First-principles data

We ran r²SCAN on tetragonal FrNa2AsS4 (space group I-42m, tetragonal) (+0.75% biaxial strain in the (100) plane) and found that its static dielectric constant is 6.8. When Li2CN2 (space group R-3m) is calculated with GGA-PBEsol, the volume is 10.5 Å³ per atom. As measured, Li2CN2 (I4/mmm) has a volume of 11.78 Å³/atom (diffraction). We ran optB88-vdW on IrO2 (space group P42/mnm) (-3.6% biaxial strain in the (110) plane, other dimensions held) and found that its calculated band gap is 0.00 eV. In experiments on unstrained IrO2 (rutile, P42/mnm), the band gap is 0 eV (metallic, no gap). When triclinic ordered PbHg2Se1.5S1.5 (space group P1, triclinic) is calculated with r²SCAN+rVV10 (remark: doubtful: it includes the strain energy of another functional's geometry), the formation energy is -0.29 eV per atom. We ran r²SCAN on cubic ScCu4Cd (space group F-43m, cubic) and found that its density of states within about 0.2 eV of the Fermi level is 0.466 states/eV per atom. We ran GGA-PBEsol on Ca3AlAsO3 (space group P63/mmc) and found that its hole mass (harmonic mean over directions) is 0.489 m_e. We ran r²SCAN on tetragonal Pd2CuSn (space group P4/mmm, tetragonal) and found that its lattice constant a is 3.999 Å, its lattice constant c is 3.839 Å, its density is 10.68 g/cm³ and its mean distance to the nearest neighbour is 2.772 Å. When Pd2CuSn (cabriite, Pmmm) is measured, the density is 10.73 g/cm³ (X-ray density). We ran PBEsol+DMFT on Nb2CuAl3 (space group R-3m) and found that its largest lasting moment of a d shell in the paramagnet is 0.083 μB and its largest instantaneous moment of a d shell is 1.733 μB. We ran r²SCAN on rhombohedral ZrTaFeAl3 (space group R3m, rhombohedral) and found that its density is 7.109 g/cm³, its mean distance to the nearest neighbour is 2.684 Å, its lattice constant a is 5.172 Å, its lattice constant c is 12.37 Å and its mean distance from the Ta site to its 16 nearest neighbours is 3.042 Å. We ran MS-PBEl on YScV2O8 (space group I-4) (+0.75% biaxial strain in the (001) plane) and found that its calculated band gap is 2.74 eV. When hexagonal SrAgAs (space group P-6m2, hexagonal) is calculated with PET-OMat-S (machine-learned potential), the volume is 25.9 Å³ per atom. In experiments on SrAgAs (P63/mmc), the volume is 24.55 Å³/atom (diffraction). When monoclinic TiNb2N3 (space group Cm, monoclinic) is calculated with r²SCAN, the electron-phonon coupling constant λ is 0.374 and the electrons' mean free path at 300 K is 3.835 nm. When tetragonal RuRh2Pt (space group P4/mmm, tetragonal) is calculated with r²SCAN, the resistivity from phonons at 300 K (in the basal plane) is 7.685 μΩ cm, the resistivity from phonons at 300 K (along c) is 10.43 μΩ cm, the electron-phonon coupling constant λ is 0.449 and the electrons' mean free path at 300 K is 7.325 nm. We ran HSE06 on triclinic Zn2SiSeS3 (space group P1, triclinic) and found that its calculated smallest direct gap is 3.483 eV. We ran r²SCAN on tetragonal Pd2InTi (space group P4/mmm, tetragonal) and found that its formation energy is -0.60 eV per atom. We ran r²SCAN on ScZrPd6 (space group P4/mmm) and found that its resistivity at 300 K is 7.2 μΩ cm.